Within DFT (PBEsol), carbon substituting for nitrogen (C_N) (site 2 of 8) in Al₇GaN₈ (Pm, #6) (with 12.5% carbon) (remark: doubtful) is found to have a net spin moment of the cell of 0.233 μB and a largest spin moment on one atom of 0.052 μB.
Within DFT (PBEsol), rhombohedral perovskite GaLaO₃ is found to have a formation energy of -2.8 eV per atom.
GeSi₂N₄ (Pm, #6) was studied in DFT (PBE) (remark: doubtful: it includes the strain energy of another functional's geometry), where its formation energy equals -0.7 eV per atom.
The (101) surface of CuO (P42/mmc) (5.1 Å film) was studied in WC, where its density of states within about 0.2 eV of the Fermi level equals 0.709 states/eV per atom.
A sheet of WSTe (P63mc) (2 layers) was studied in MACE-MPA-0+D3(BJ) (machine-learned potential), where its cleavage energy equals 0.7 J/m².
Within vdW-DF2, mercury substituting for silver (Hg_Ag) in Cd₂AgCCl (Pm, #6) (on 1 of 6 sublattice sites) (remark: doubtful: it includes the strain energy of another functional's geometry) is found to have a substitution energy of 0.2 eV.
ThCr2Si2-type Ru₂BaAs₂ was studied in DFT (PBEsol), where its lattice constant a equals 4.142 Å and its lattice constant c equals 12.06 Å. When it is measured, a = 4.152, c = 12.25 Å (ThCr2Si2-type tetragonal, 300 K, powder XRD).
Within DFT (PBE), Ni₃Ir (R-3m, #166) is found to have a lattice constant a of 2.613 Å, a lattice constant c of 24.65 Å, a density of 12.58 g/cm³, a mean distance to the nearest neighbour of 2.520 Å and a shortest distance between two atoms of 2.492 Å.
Lanthanum substituting for zirconium (La_Zr) (4-fold site) in TiZr₂HfO₈ (I-4, #82) (on 1 of 8 sublattice sites) was studied in DFT (PBEsol) (remark: doubtful), where its net spin moment of the cell equals 0.303 μB and its largest spin moment on one atom equals 0.016 μB.
The (11-20) surface of HfZrN2 (P-6m2) (4.7 Å film) was studied in DFT (LDA), where its surface energy equals 3.0 J/m².
OsK₂Br₆ (Fm-3m, #225) was studied in DFT (PBEsol) (remark: doubtful: the result may have an error that comes from the set-up or the analysis), where its density of states within about 0.4 eV of the Fermi level equals 0.453 states/eV per atom.
Within AM05, niobium substituting for selenium (Nb_Se) in MgSeO₄ (Cmcm, #63) (on 1 of 6 sublattice sites) is found to have a net spin moment of the cell of 1 μB and a largest spin moment on one atom of 0.283 μB.
Within DFT (PBEsol), a neutral N vacancy (next to 2 Al and 2 B) in AlBN2 (Pmc21) (64-atom cell, from the pure elements) is found to have a formation energy of 4.6 eV.
Within DFT (r2SCAN), the (100) surface plane of Ta₄ZrC₅ (C2/m, #12) (9.1 Å thick film) is found to have a density of states within about 0.2 eV of the Fermi level of 0.376 states/eV per atom.
Al₂GaScO₆ (R3, #146) was studied in DFT (LDA), where its transverse speed of sound in a polycrystal equals 4.854 km/s and its elastic Debye temperature equals 765.6 K.
Within DFT (PBE), a (110) surface slab of PbAgLi₂ (~9 Å thick) is found to have a calculated band gap of 0.0 eV.
Sn₂AsP (P4/mmm, #123) was studied in DFT (r2SCAN), where its density of states within about 0.4 eV of the Fermi level equals 0.331 states/eV per atom, its shear modulus (Hill average) equals 38.55 GPa, its Young's modulus (Hill average) equals 99.16 GPa, its energy of mixing from SnP and SnAs in the Fm-3m structure equals 13.66 meV/atom, its Poisson's ratio (Hill average) equals 0.286 and its longitudinal speed of sound in a polycrystal equals 4.519 km/s.
ScTi3N4 (Pm-3m) was studied in DFT (PBE), where its lattice constant a equals 4.311 Å.
AuBr (P42/ncm) was studied in DFT (LDA), where its calculated smallest direct gap equals 1.393 eV.
Within DFT (PBEsol), a neutral O interstitial in Mg4Ta2Se9 (P-3c1) (30-atom cell) is found to have a largest shift of a host atom of 1.645 Å.
The (11-20) surface plane of 2H delafossite CoAgO₂ (7.1 Å thick film) was studied in PET-MAD-S 1.6 (machine-learned potential), where its surface energy equals 1.7 J/m².
Within SCAN, the (100) surface plane of BiBaO₂Br (I4mm, #107) (6.1 Å thick film) is found to have an electron affinity of 3.1 eV.
LiAgReI6 (R3) was studied in rev-vdW-DF2, where its volume equals 33 Å³ per atom.
Within DFT (PBE), nitrogen substituting for oxygen (N_O) (site 4 of 8) in Ti₂ZrHfO₈ (Pmm2, #25) (on 1 of 16 sublattice sites) is found to have a calculated widest gap near the Fermi level of 0.690 eV and a calculated gap between filled and empty levels of 0.255 eV.